Computed values

## HfSn2SiO8 (Immm), (010) surface, 9.8 Å film
GGA-PBEsol results
electron affinity: 5.6 eV

## CaPt$_{2}$Ga$_{2}$ (P4/nmm, no. 129), neutral Ca vacancy (V$_{Ca}$), 30-atom simulation cell, with respect to the elemental phases
r²SCAN results
defect formation energy: 3.4 eV

## AuCuF$_{6}$(11$\bar{2}$0) surface (R$\bar{3}$, no. 148), 10.6 Å slab
GGA-PBEsol results
work function: 8.7 eV

## In$_{6}$P$_{4}$SbAs (Pm, no. 6)
GFN1-xTB (tight binding) results
volume: 28 Å³ per atom

## V3WRu2, (010) film, about 13 Å thick ({110} on the underlying cubic axes), with Fe for the outermost Ru
GGA-PBEsol results
remark: doubtful
largest spin moment on one atom: 0.617 μB

## Ge$_{4}$TeS$_{3}$Se$_{4}$ (P1, no. 1)
PET-MAD-S 1.6+D3(BJ) (machine-learned potential) results
volume: 27 Å³ per atom

## WPO5 (C2/c), As substituting for O (site 2 of 3), 1 in 20
WC results
density of states within about 0.4 eV of the Fermi level: 0.365 states/eV per atom

## YPt4Ge (Pmma)
r²SCAN results
lattice constant a: 7.554 Å
lattice constant b: 3.985 Å
lattice constant c: 6.906 Å
density: 15.05 g/cm³
mean distance to the nearest neighbour: 2.607 Å
shortest distance between two atoms: 2.444 Å

## Nb$_{3}$Cr$_{5}$N$_{4}$ (P4mm, no. 99), substitutional Fe impurity at the Cr site (Fe$_{Cr}$) (site 2 of 5), on 1 of 20 sublattice sites
GGA-PBEsol results
remark: doubtful
substitution energy: 0.5 eV

## Ti$_{4}$CrGe$_{3}$(101) surface (I4/mcm, no. 140), 8.8 Å slab
PET-OMat-S (machine-learned potential) results
surface energy: 1.7 J/m²

## Al$_{3}$PAs$_{2}$(100) surface (I$\bar{4}$m2, no. 119), 6.0 Å slab
TASK results
electron affinity: 4.8 eV

## wolframite-type FeMoO₄(001) surface, film 7.3 angstroms in thickness
HSE results
largest spin moment on one atom: 4.042 μB

## YZr$_{2}$Ga$_{9}$ (P4/mmm, no. 123), neutral interstitial C (C$_{i}$), 24-site supercell
GGA-PBEsol results
density of states within about 0.4 eV of the Fermi level: 0.370 states/eV per atom

## KZnSb(11$\bar{2}$0) surface (P$\bar{6}$m2, no. 187), 6.7 Å slab
r²SCAN+SOC results
surface energy: 0.5 J/m²

## super-Cmcm InSb, substitutional Ge impurity at the Sb site (Ge$_{Sb}$) (6-fold site), on 1 of 12 sublattice sites
DFT-LDA results
remark: doubtful
density of states within about 0.4 eV of the Fermi level: 0.382 states/eV per atom

## SrTe(10$\bar{1}$0) surface (P6$_{3}$/mmc, no. 194), 4.0 Å slab
DFT-LDA results
calculated band gap: 1.6 eV
expt.: bulk SrTe (Fm-3m): smallest direct gap = 3.6 eV (optical spectroscopy)